[r²SCAN+rVV10] orthorhombic K1 Nb1 O8 V2 (Pmn21, #31), spin-restricted: formation energy from the elements = -2.65 eV atom⁻¹
[DFT (r2SCAN)] tetragonal Co4 Li2 O5 (I-4m2, #119): largest atomic magnetic moment = 2.31 Bohr magnetons, volume magnetization μ_0M = 0.00 T, E(lowest non-FM order) − E(FM) = -118 meV per magnetic atom
[DFT (r2SCAN)] triclinic Fe3 O7 Tl5 (P1, #1): formation energy from the elements = -1.15 eV atom⁻¹
[DFT (r2SCAN)] orthorhombic Al1 Ba2 Cu1 Mn2 P4 (Pccm, #49): theoretical E_gap = 0.36 eV
[r²SCAN+rVV10] orthorhombic Cl9 Cs5 Nb2 S4 (Immm, #71): net spin moment = 0.00 μB/atom
[DFT (r2SCAN)] rhombohedral Ca2 Eu1 O6 Ta1 (R-3, #148): incompressibility = 140 GPa
[DFT (r2SCAN)] monoclinic Mn1 Na2 S4 Ti1 (P2/m, #10) (remark: the magnetic order is undecided): net spin moment = 0.62 μB/atom
[r²SCAN+rVV10] hexagonal Br6 Ge1 Rb2 (P63mc, #186): net spin moment = 0.00 μB/atom
[DFT (r2SCAN)] orthorhombic Ge4 Mn1 Te5 (Pmn21, #31): net spin moment = 0.00 μB/atom
[hybrid DFT (HSE06)] Mg2GaTaO6 (R3): formation energy from the elements = -2.66 eV atom⁻¹
[hybrid DFT (HSE06)] orthorhombic Ba2 Ra1 Sb2 (Pnma, #62): theoretical E_gap = 0.84 eV
[DFT (r2SCAN)] Cu3HgS3 (P-4m2), no spin: formation energy from the elements = -0.21 eV atom⁻¹
[DFT (r2SCAN)] monoclinic Cr1 Li1 O6 Si2 (C2/c, #15): atomic volume = 10.2 Å3/atom; vs lab value: volume = 10.15 Å³/atom (335 K, diffraction)
[DFT (PBE)] rhombohedral As1 Ni6 (R-3, #148): largest atomic magnetic moment = 0.18 Bohr magnetons, volume magnetization μ_0M = 0.15 T, absolute value of the spin polarization at E_F = 46 %, E(lowest non-FM order) − E(FM) = 0.5 meV per magnetic atom
[hybrid DFT (HSE06)] Cs2BaP2O7 (R-3m): theoretical direct gap E_g^dir = 6.21 eV, mass density = 4.00 g/cm³, decomposition energy ΔE_d (compound minus competing phases) = 24 meV per atom
[DFT (r2SCAN)] orthorhombic Na2 O4 Rb1 V1 (Pmn21, #31): atomic volume = 16.2 Å3/atom
[r²SCAN+rVV10] monoclinic Ba2 Cl6 Mg1 (P21/c, #14): mass density = 3.44 g/cm³, cohesion energy = 4.33 eV atom⁻¹
[DFT (r2SCAN)] triclinic Mn3 O12 Pr1 Te2 (P1, #1): formation energy from the elements = -1.89 eV atom⁻¹
[DFT (r2SCAN)] tetragonal Cu1 F5 Rb3 (P4/mbm, #127): theoretical direct gap E_g^dir = 1.52 eV
[DFT (r2SCAN)] hexagonal Be3 Mn2 Si1 (P63/mmc, #194): atomic volume = 9.5 Å3/atom
[r²SCAN+U] monoclinic F4 Mn1 Tl1 (C2/c, #15): atomic volume = 15.2 Å3/atom
[DFT (r2SCAN)] cubic I3 Mg1 Tl1 (Pm-3m, #221): net spin moment = 0.00 μB/atom
[DFT (r2SCAN)] trigonal Hg1 Sn1 Sr1 (P3m1, #156): net spin moment = 0.00 μB/atom
[DFT (r2SCAN)] rhombohedral H11 Hf2 V4 (R3, #146): mass density = 7.92 g/cm³, decomposition energy ΔE_d (compound minus competing phases) = 83 meV per atom, cohesion energy = 3.64 eV atom⁻¹, DOS(E_F) = 0.36 per eV per atom